Within SevenNet-0 (machine-learned potential), Ru11Mo (Pmm2) is found to have an E_f of 0.00 eV/atom.

Within LDA, Cd3 Mg1 S6 Zn2 (P3m1) (remark: doubtful: it includes the strain energy of another functional's geometry) is found to have an E_f of -0.85 eV/atom.

Ba1 O2 Sn1 (Pma2) was studied in rev-vdW-DF2, where its E_f equals -2.13 eV/atom.

Within PBEsol+D3(BJ), B4 N3 P1 (P-6m2) is found to have an E_f of -0.26 eV/atom.

Ni3 O6 Te1 (R3) was studied in r²SCAN (remark: doubtful: it includes the strain energy of another functional's geometry), where its E_f equals -1.16 eV/atom. Experiment gives it a formation enthalpy of -1265 kJ/mol (powder, 298 K, transpiration vapour pressure).

Within GGA-PBEsol, cubic perovskite PbSnO3 (Pmmm prior to relaxation) is found to have an E_f of -1.46 eV/atom.

Within LDA, Al1 N3 Sc2 (C2/m) (remark: doubtful: it includes the strain energy of another functional's geometry) is found to have an E_f of -2.06 eV/atom.

Within GGA-PBEsol, Pd1 Pt1 Se2 (P-3m1) is found to have an E_f of -0.21 eV/atom.